Computed values

RbCaLuF6 (P-6) by DFT-HSE06 -> theoretical smallest direct gap 9.592 eV
RuTeSe (P2/m) by HSEsol -> theoretical smallest direct gap 0.856 eV
K2PbBr4 (C2/m) by vdW-DF3-opt2 -> theoretical smallest direct gap 2.898 eV
SiO2 (P2_1) by DD-RSH-CAM -> theoretical smallest direct gap 10.83 eV [expt.: SiO2 (P42/mnm): optical gap = 8.75 eV (single crystal, 290 K, optical absorption threshold)]
NaLiMgZrSe4 (P2/m), uniaxial strain ∥ [100]: -0.5% by DFT-HSE06 -> theoretical smallest direct gap 1.321 eV, hole mass (harmonic mean over directions) 0.465 m_e, energy relative to the unstrained cell 0.147 meV/atom, uniaxial stress, positive in tension -0.407 GPa
BaCa3O12 (C2) by DFT-HSE06 -> theoretical smallest direct gap 4.572 eV, median energy of the optical transitions 12.28 eV
Sc2Sb2Se3Te3 (Pm) by HSE12s (remark: doubtful: the cells may differ in a second way, such as a distortion that only some of them made, so their differences needn't come from the stated change) -> theoretical smallest direct gap 0.773 eV
Ag2CdGeS3Se (Cm) by evGW0@r2SCAN -> theoretical smallest direct gap 1.372 eV
Cd2Zn2S3Te (R3m) by DFT-HSE06 -> theoretical smallest direct gap 0.529 eV
wurtzite AlAs (P6_3mc), uniaxial strain ∥ [0001]: -1% by PBE0@PBE -> theoretical smallest direct gap 3.062 eV [expt.: unstrained AlAs (F-43m): smallest direct gap = 3.02 eV]
Zr4Au4AlGa3 (P-43m), uniaxial strain ∥ [001]: +1% by DFT-r2SCAN -> theoretical smallest direct gap 0.785 eV
NaTiSe4 (P2_1/c) by DFT-HSE06 -> theoretical smallest direct gap 1.697 eV